Computed values

Crystal	Space group	System	Theory	Remark	Result	measured
GaNbO$_{4}$	No. 1	P1 site ordering, fraction of unlike pairs = 62%	HSE06	doubtful: it includes the strain energy of another functional's geometry	energy relative to the C2/m order 72.48 meV/atom	-
C6H8N8O8	C2/m	at 3 GPa	r²SCAN+D3(BJ)	-	volume 8 Å³ per atom	C6H8N8O8 (C2/m) at ambient pressure: volume 9.69 Å³/atom (294 K, diffraction)
LaCo	No. 194	-	r²SCAN	doubtful	net magnetic moment 0.3 μB per atom	-
BaCaBiBr	No. 166	-	SevenNet-0 (machine-learned potential)	-	lowest optical phonon at the zone centre (negative if imaginary) 31.08 cm⁻¹	-
ZrNbMo$_{2}$Cr$_{4}$C$_{4}$	No. 107	P = 7.5 GPa	HISS	-	theoretical band gap 0.0 eV	-
PbZn$_{3}$S$_{2}$Se$_{2}$	No. 35	-	HSE06	-	theoretical band gap 1.5 eV	-
ordered Hf$_{0.25}$Ti$_{0.75}$Si	No. 47	ε_[100] = -1%, uniaxial	PBEsol	-	theoretical band gap 0.0 eV	-
Zr$_{2}$PdMn$_{3}$Al$_{2}$	No. 156	biaxially strained by -1.6% in the (10$\bar{1}$0) plane	HSE06	-	density of states within about 0.2 eV of the Fermi level 0.281 states/eV per atom; spin polarisation near the Fermi level -4.94 %; largest spin moment on one atom 4.036 μB	-
TiVSn$_{2}$S$_{8}$	No. 10	biaxially strained by +1% in the (001) plane	PBEsol+DMFT	-	theoretical band gap 0.0 eV	-
MgCu2Zn6	C2/m	-	r²SCAN	-	density of states within about 0.2 eV of the Fermi level 0.220 states/eV per atom	-
C$_{7}$Br$_{9}$N	No. 43	-	vdW-DF-cx	doubtful: it includes the strain energy of another functional's geometry	formation energy 0.0 eV per atom	-
Y$_{2}$InC	No. 194	-	PBEsol	-	theoretical band gap 0.0 eV	-